When Cl6Cs3La in #225 is calculated with DFT-r2SCAN, the formation energy is -2.4 eV atom⁻¹. When AlFeTh in #189 is calculated with DFT-r2SCAN, the maximum local magnetic moment is 2.39 Bohr magnetons, the Js is 0.00 T, the absolute spin polarisation at the Fermi level is 0.0 % and the min(E_non-FM) − EFM is -92.2 meV per magnetic atom. We ran DFT-HSE06 on Cu3I6In in #162 and found that its calculated Eg^dir is 0.42 eV. We ran DFT-r2SCAN on Ni2Te3 in #194 and found that its net magnetic moment μ is 0.0 Bohr magnetons per atom. We ran DFT-r2SCAN on Rb2LiScBr6 in Fm-3m and found that its net magnetic moment μ is 0.0 Bohr magnetons per atom. When chromium oxide hydroxide (CrO(OH)) in #31 is calculated with r²SCAN+U, the volume per atom is 8 Å^3/atom. When it is measured, the volume is 7.70 Å³/atom (diffraction). We ran r²SCAN+U on rutile chromium(IV) oxide in #136 and found that its formation energy is -2.1 eV atom⁻¹. Experimentally, CrO2 (P42/mnm) has a formation enthalpy of -582 kJ/mol (298 K). When C2Ta3 in #70 is calculated with DFT-PBE, the net magnetic moment μ is 0.0 Bohr magnetons per atom. We ran DFT-PBEsol on Ca5CdSn3 in #166 and found that its formation energy is -0.6 eV atom⁻¹. We ran DFT-HSE06 on RbSb2 in #12 and found that its calculated electronic band gap is 0.8 eV. When low-temperature chromium(III) iodide is calculated with DFT-HSE06, the calculated electronic band gap is 1.8 eV. In experiments on CrI3 (R-3), the optical gap is 1.5 eV (film, 1 layer, differential reflectance). When Cs4Sb2Br3Cl9 in Amm2 is calculated with HSEsol, the maximum local magnetic moment is 0.19 Bohr magnetons and the Js is 0.00 T.